Volume, by material and method

zavaritskite (BiOF) (P4/nmm)
- calculated, optB86b-vdW: 14.61 Å³/atom
- calculated, r2SCAN meta-GGA: 14.51 Å³/atom
- calculated, DFT-LDA: 14.13 Å³/atom
- calculated, PET-OMat-S (machine-learned potential): 15.6 Å³/atom
- calculated, HSE06 hybrid DFT: 14.53 Å³/atom
- calculated, r2SCAN+D4: 14.37 Å³/atom
- calculated, DFT (PBEsol): 14.34 Å³/atom
- calculated, DFT (PBE): 15.02 Å³/atom
- measured: 14.57 Å³/atom (diffraction)

peretaite (CaSb4O4(SO4)2(OH)2·2H2O)
- calculated, r2SCAN+rVV10: 11.8 Å³/atom
- measured: 12.06 Å³/atom (diffraction)

monoclinic PbSeO4
- calculated, r2SCAN meta-GGA: 15.09 Å³/atom
- calculated, DFT (PBEsol): 14.97 Å³/atom
- calculated, r2SCAN+rVV10: 14.75 Å³/atom
- calculated, MACE-MPA-0 (machine-learned potential): 16.06 Å³/atom
- calculated, HSE06 hybrid DFT: 15.42 Å³/atom
- measured: 14.95 Å³/atom (diffraction)

NaCo2As3O10 (P-1)
- calculated, r2SCAN+U: 12.48 Å³/atom
- measured: 12.44 Å³/atom (298 K, diffraction)

CaNi2Si (P63/mmc)
- calculated, DFT-LDA: 15.82 Å³/atom
- calculated, DFT (PBE): 17.09 Å³/atom
- calculated, DFT (PBEsol): 16.42 Å³/atom
- calculated, SevenNet-l3i5 (machine-learned potential): 16.83 Å³/atom
- calculated, PET-OMat-S (machine-learned potential): 16.85 Å³/atom
- calculated, r2SCAN-L: 16.75 Å³/atom
- calculated, SCAN: 16.56 Å³/atom
- calculated, r2SCAN meta-GGA: 16.72 Å³/atom
- measured: 17.16 Å³/atom (diffraction)

Dy3Si3O10F (P21/c)
- calculated, r2SCAN meta-GGA: 12.34 Å³/atom
- measured: 12.44 Å³/atom (diffraction)

CsCl-type HoZn
- calculated, r2SCAN meta-GGA: 21.93 Å³/atom
- measured: 22.33 Å³/atom (diffraction)

LiScSi2O6 pyroxene (C2/c)
- calculated, HSE06 hybrid DFT: 11.08 Å³/atom
- calculated, DFT (PBEsol): 11.04 Å³/atom
- calculated, r2SCAN+D3(BJ): 10.91 Å³/atom
- calculated, MACE-MPA-0 (machine-learned potential): 11.46 Å³/atom
- calculated, AFQMC on the volume (with the RPA's size correction and r2SCAN's curve): 10.97 Å³/atom
- calculated, r2SCAN meta-GGA: 11.04 Å³/atom
- calculated, r2SCAN+rVV10: 10.92 Å³/atom
- calculated, DFT (PBE): 11.41 Å³/atom
- measured: 11.02 Å³/atom (diffraction)